DFT-HSE06 run on orthorhombic Y3AsO6 [Cmc2_1] finished: calculated band gap = 4.11 eV
DFT-r2SCAN run on T1-phase sodium niobium oxide [Cmcm] finished: V/N = 11.8 Å^3/atom [experiment: NaNbO3 (Pbcm): volume 11.88 Å³/atom (diffraction)]
DFT-r2SCAN run on monoclinic ordered Hf0.5Ti2.5N2 [C2/m] finished: electronic DOS at the Fermi energy = 0.51 per eV per atom
DFT-r2SCAN run on tetragonal Ru4HfY3 [P4/mmm] finished: bulk resistivity times mean free path along the axis where the product is largest = 13.3 ×10⁻¹⁶ Ω m²
DFT-r2SCAN run on La2YSi2 [P4/mbm] finished: principal EFG component Vzz at the Si site = 1.32 ×10²¹ V/m², EFG asymmetry parameter η at the Si site = 0.87
r2SCAN+rVV10 run on RhPoBr [C2/m] finished: hole DOS mass mdh = 1.7 m₀, hole effective density of states (Nv) at 300 K = 5.4e+19 cm⁻³, splitting of the top two valence bands = 0.32 eV
DFT-r2SCAN run on orthorhombic Co6TaSc5 [Immm] finished: logarithmic derivative of the magnetic moment with respect to volume = 1.78, hydrostatic bulk modulus = 120 GPa
DFT-r2SCAN run on tetragonal RhCoTa2 [P4/mmm] finished: net spin moment = 0.00 μB/atom
DFT-r2SCAN run on tetragonal SnGa2Ag2 [P4/mbm] finished: Ag 4d partial density of states at the Fermi level per eV per Ag atom = 0.060, Ga 4s partial density of states at the Fermi level per eV per Ga atom = 0.15, Ga 4p partial density of states at the Fermi level per eV per Ga atom = 0.30, Sn 5s partial density of states at the Fermi level per eV per Sn atom = 0.090, Sn 5p partial density of states at the Fermi level per eV per Sn atom = 0.45
r2SCAN+rVV10 run on NaPb2InCl8 [P2/m] finished: n-type DOS effective mass = 3.2 m₀, effective DOS Nc (T = 300 K) = 1.5e+20 cm⁻³, energy difference between the first and second conduction bands = 1.19 eV, hole effective mass mh* = 1.0 m₀, hole DOS mass mdh = 1.3 m₀, hole effective density of states (Nv) at 300 K = 3.8e+19 cm⁻³
r2SCAN+rVV10 run on monoclinic TiInCu3Te4 [P2_1/m] finished: electron mass 20° off the [10−1] direction = 0.48 m₀, electron mass 10° off the [101] direction = 0.70 m₀, electron effective mass along the b axis = 0.80 m₀
r2SCAN + SOC run on cubic Fe2TaZr [Fm-3m] finished: orbital moment of Fe for c-axis magnetisation = 0.035 μ_B, orbital magnetic moment of iron with spins along the a axis = 0.029 μ_B